antifluorite Na2S [Fm-3m], +2% biaxial strain in the (001) plane by r2SCAN+D4 → volume per atom 23.2 Å3/atom; vs measured: unstrained Na2S (Fm-3m): volume = 23.39 Å³/atom (diffraction)
α-Sn [Fd-3m] by DFT-r2SCAN → volume per atom 35.4 Å3/atom; vs measured: volume = 34.19 Å³/atom (diffraction)
B2 AuZn by DFT-r2SCAN → volume per atom 15.6 Å3/atom; vs measured: volume = 15.48 Å³/atom (diffraction)
Ca2PBr [R-3m] by PET-OMat-S (machine-learned potential) → volume per atom 27.5 Å3/atom
CuRhAl2 intermetallic [P4/mmm, No. 123] by DFT-PBEsol → volume per atom 13.1 Å3/atom
GeSSe [P3m1, No. 156], uniaxial strain ε = -0.5% along [0001] by PBE+D3(BJ) → volume per atom 20.7 Å3/atom
yttrium lutetium cobalt boride (YLuCo6B4) [P6/mmm, No. 191] by DFT-PBEsol → volume per atom 10.4 Å3/atom
TiW2Al intermetallic [P4/mmm, No. 123] by AM05 → volume per atom 15.4 Å3/atom
rock-salt titanium monocarbide by PET-OMAD-S (machine-learned potential) → volume per atom 9.9 Å3/atom; vs measured: volume = 10.13 Å³/atom (diffraction)
rock-salt BaS [Fm-3m] by PET-OMAD-S+D3(BJ) (machine-learned potential) → volume per atom 30.7 Å3/atom; vs measured: volume = 32.58 Å³/atom (diffraction)
AgHgS [Cmcm] by PET-OMAD-S (machine-learned potential) → volume per atom 23.1 Å3/atom
wurtzite zinc(II) sulfide, under 7.5 GPa by DFT-PBEsol → volume per atom 17.8 Å3/atom; vs measured: ZnS (P63mc) at ambient pressure: volume = 19.81 Å³/atom (diffraction)
rock-salt HfN [Fm-3m], -1.2% biaxial strain in the (110) plane by DFT-PBE → volume per atom 11.4 Å3/atom; vs measured: unstrained HfN (Fm-3m): volume = 11.53 Å³/atom (diffraction)
cubic zinc(II) selenide, (001) in-plane biaxial strain of +1.5% by DFT-PBE → volume per atom 24.1 Å3/atom; vs measured: unstrained ZnSe (F-43m): volume = 22.76 Å³/atom (diffraction)
Na2Te [Fm-3m], -1.6% biaxial strain in the (001) plane by WC → volume per atom 31.5 Å3/atom; vs measured: unstrained Na2Te (Fm-3m): volume = 32.60 Å³/atom (diffraction)
SrHgO2 [R-3m], +1.5% biaxial strain in the (0001) plane by MACE-MPA-0 (machine-learned potential) → volume per atom 21.7 Å3/atom; vs measured: unstrained SrHgO2 (P3221): volume = 20.14 Å³/atom (diffraction)
calcium magnesium phosphide (CaMg2P2) [P-3m1, No. 164] by PET-OMat-S (machine-learned potential) → volume per atom 21.8 Å3/atom
B1 beryllia by DFT-PBEsol → volume per atom 5.9 Å3/atom; vs measured: BeO (P63mc): volume = 6.90 Å³/atom (diffraction)
beta-brass (CuZn) [Pm-3m, No. 221] by DFT-r2SCAN → volume per atom 12.4 Å3/atom; vs measured: volume = 12.77 Å³/atom (diffraction)
NiAs-type CuSn by DFT-PBE → volume per atom 19.4 Å3/atom; vs measured: volume = 19.33 Å³/atom (diffraction)
Mg6BiSb3 [Cm] by PET-OMAD-S (machine-learned potential) → volume per atom 26.1 Å3/atom
sodium magnesium arsenide (NaMgAs) [P4/nmm, No. 129] by PET-OMAD-S (machine-learned potential) → volume per atom 22.8 Å3/atom; vs measured: volume = 23.18 Å³/atom (diffraction)
rock-salt NaCl, under 4 GPa by DFT-PBE → volume per atom 20.4 Å3/atom; vs measured: NaCl (Fm-3m) at ambient pressure: volume = 22.19 Å³/atom (diffraction)
V [Im-3m], +1% uniaxial strain along [001] by DFT-PBEsol → volume per atom 13.0 Å3/atom; vs measured: unstrained V (Im-3m): volume = 13.85 Å³/atom (300 K, diffraction)
AuCuAl [F-43m] by DFT-PBEsol → volume per atom 16.3 Å3/atom
wurtzite zinc(II) oxide, under 2 GPa by Tersoff (force field) → volume per atom 11.6 Å3/atom; vs measured: ZnO (P63mc) at ambient pressure: volume = 11.90 Å³/atom (298 K, diffraction)
fluorite-type AuIn2, (001) in-plane biaxial strain of -1% by DFT-r2SCAN → volume per atom 23.4 Å3/atom; vs measured: unstrained AuIn2 (Fm-3m): volume = 22.91 Å³/atom (diffraction)
hexagonal WC [P-6m2], +3% biaxial strain in the (0001) plane by DFT-PBEsol → volume per atom 10.8 Å3/atom; vs measured: unstrained WC (P-6m2): volume = 10.38 Å³/atom (300 K, diffraction)
Ga2AlN3 [P3m1], -1% biaxial strain in the (0001) plane by DFT-PBEsol → volume per atom 10.9 Å3/atom
MgPb3Se4 [Pm-3m] by DFT-PBEsol → volume per atom 26.8 Å3/atom
titanium [Fm-3m, No. 225], (111) in-plane biaxial strain of +1.6% by GFN1-xTB (tight binding) → volume per atom 18.7 Å3/atom; vs measured: unstrained Ti (P63/mmc): volume = 17.64 Å³/atom (diffraction)
hexagonal gallium(III) phosphide by DFT (LDA) → volume per atom 20.1 Å3/atom; vs measured: GaP (F-43m): volume = 20.24 Å³/atom (diffraction)